Computed values

When monoclinic SnSSe (No. 11) (+1.6% biaxial (100) strain at constant perpendicular cell length) is calculated with PBE+D3, the computed smallest valence-to-conduction band gap at the same k-point is 0.899 eV.

We ran DFT (PBE) on face-centered cubic Pt and found that its cell volume per atom is 16 Å3/atom. Experimentally, Pt (Fm-3m) has a volume of 15.09 Å³/atom (diffraction).

When tetragonal K4NaCl5 (No. 87) (pressure: 8 GPa) is calculated with DFT (PBE), the static dielectric constant κ is 4.

When trigonal Hf2Nb (No. 164) (pressure: 4 GPa) is calculated with DFT (PBE), the cell volume per atom is 21 Å3/atom.

We ran revPBE on rhombohedral AuBiSSe (No. 160) (pressure: 3 GPa) and found that its computed band gap is 0.8 eV.

We ran PET-OMat-S (machine-learned potential) on orthorhombic TaNbN2 (No. 44) ((001) biaxial strain, ε = +0.8%) and found that its cell volume per atom is 11 Å3/atom.

When CoPtGeSi (P4mm) is calculated with LAK, the DOS near E_F (about ±0.2 eV) is 0.590 states/eV per atom and the average electron speed at the Fermi level is 3.332 10⁵ m/s.

We ran DFT (PBEsol) on monoclinic Ti2NbVN4 (No. 12) ((001) biaxial strain, ε = +1.2%) and found that its unit-cell edge length a is 10.04 angstrom, its cell length b is 3.023 angstrom, its c lattice constant is 5.122 angstrom, its D_calc is 6.409 g/cm³, its average nearest-neighbour interatomic distance is 2.066 angstrom and its shortest Ti–neighbor distance in the first coordination shell is 2.030 angstrom.

We ran DFT-LDA on Al3InN4 (Pm-3m) (at 9 GPa) and found that its unit-cell edge length a is 4.176 angstrom, its D_calc is 5.739 g/cm³, its average nearest-neighbour interatomic distance is 2.088 angstrom, its shortest Al–neighbor distance in the first coordination shell is 2.088 angstrom, its distance from Al to its farthest first-shell neighbor is 2.088 angstrom and its relative volume variation is -3.328 %.

We ran PBE+SOC on Ge7C3 (Imm2) (remark: doubtful: it includes the strain energy of another functional's geometry) and found that its formation energy from the elements is 0.5 eV/atom.

We ran DFT (PBE) on CsYTi2O6 (P4/mmm) (at 7.5 GPa) and found that its relative volume variation is -4.031 %.

We ran PET-OMAD-S+D3(BJ) (machine-learned potential) on trigonal InGa3SeS3 (No. 156) ((0001) biaxial strain, ε = +1.6%) and found that its wavenumber of the lowest-lying optical phonon at the Brillouin zone centre (negative if imaginary) is 25.92 cm⁻¹.

We ran vdW-DF2 on Sc3Al2GaN6 (Pmm2) and found that its hole effective mass m_h* harmonically averaged over directions is 0.467 m_0.

When tetragonal NbPtSiP (No. 129) is calculated with optB88-vdW, the DOS near E_F (about ±0.2 eV) is 0.379 states/eV per atom.

We ran GFN1-xTB (tight binding) on c-BP ((001) biaxial strain, ε = +0.75%) and found that its computed smallest valence-to-conduction band gap at the same k-point is 3.046 eV. In experiments on BP (F-43m), the smallest direct gap is 4.25 eV (film, photo- and electroreflectance).

We ran DFT (PBEsol) on rhombohedral LiNbO3 (No. 161) (+2% uniaxial deformation along [11-20]) and found that its computed band gap is 3.4 eV. In the lab, unstrained LiNbO3 (R3c) shows an optical gap of 3.7 eV (298 K).

When orthorhombic SiSe2 (No. 72) ((100) biaxial strain, ε = -0.75%) is calculated with DFT-LDA, the computed smallest valence-to-conduction band gap at the same k-point is 1.444 eV.

When a sheet of InGaSSe (+1.5% biaxial strain in its plane) is calculated with PET-OMat-S+D3(BJ) (machine-learned potential), the wavenumber of the lowest-lying optical phonon at the Brillouin zone centre (negative if imaginary) is 40.85 cm⁻¹.

We ran rSCAN on Tl3ClBr2 (P-6m2) (-2.4% biaxial strain in the (0001) plane) and found that its hole effective mass m_h* harmonically averaged over directions is 0.428 m_0.

We ran DFT-LDA on Si (I-43m) and found that its computed smallest valence-to-conduction band gap at the same k-point is 1.317 eV. Experiment gives Si (phase not stated) a smallest direct gap of 3.4 eV (4.2 K, at the Γ point).

We ran DFT (PBEsol) on cubic LaPtSb (No. 216) (lattice fixed to that of HoPtSb) (remark: without LO-TO splitting) and found that its top zone-centre optical mode is 185 cm⁻¹.

We ran PET-MAD-S 1.6 (machine-learned potential) on rhombohedral In5PAs2Sb2 (No. 160) and found that its bulk modulus is 51 GPa.

When HfGeO4 (P-4m2) is calculated with DFT (r2SCAN), the computed smallest valence-to-conduction band gap at the same k-point is 1.792 eV.

We ran SevenNet-0 (machine-learned potential) on B4 MgSe (under +1.8% shear between [0001] and [11-20]) and found that its total energy per atom referenced to zero strain is 0.477 meV/atom and its stress in shear is 0.307 GPa.

When trigonal MgHgZnS3 (No. 156) is calculated with DFT (PBEsol), the effective mass of electrons is 0.13 m_0.

When orthorhombic LiRh4Au2Cd (No. 47) is calculated with PET-OMat-S (machine-learned potential), the modulus of rigidity (Hill average) is 48.49 GPa and the VRH Young's modulus is 130.0 GPa.

When tetragonal Hg4SeTe3 (No. 115) is calculated with Stillinger-Weber (force field), the C44 is 18.53 GPa, the ν (Hill average) is 0.346, the longitudinal wave speed c_L in a polycrystal is 2.819 km/s, the transverse acoustic velocity v_T in polycrystalline form is 1.367 km/s and the Θ_D (elastic) is 143.7 K.

When tetragonal CuBi2TiO6 (No. 99) is calculated with PBE+D3(BJ), the D_calc is 7.831 g/cm³, the average nearest-neighbour interatomic distance is 1.985 angstrom, the unit-cell edge length a is 5.301 angstrom, the c lattice constant is 4.719 angstrom and the average distance from the Cu site to its 5 nearest neighbors is 2.019 angstrom.

When cubic SrCaSn2O6 (No. 225) (pressure: 5 GPa) is calculated with PET-OMAD-S (machine-learned potential), the cell volume per atom is 13 Å3/atom.

We ran DFT (PBE) on orthorhombic CuBiSCl2 (No. 63) (-2% uniaxial deformation along [010]) and found that its distance from Bi to its farthest first-shell neighbor is 3.211 angstrom and its mean transverse strain ε_trans is 0.502 %.

When InBPSb (R3m) is calculated with DFT (PBEsol), the hole effective mass m_h* harmonically averaged over directions is 0.126 m_0.

We ran SevenNet-l3i5 (machine-learned potential) on orthorhombic Zr3NbO8 (No. 47) and found that its cell volume per atom is 11 Å3/atom.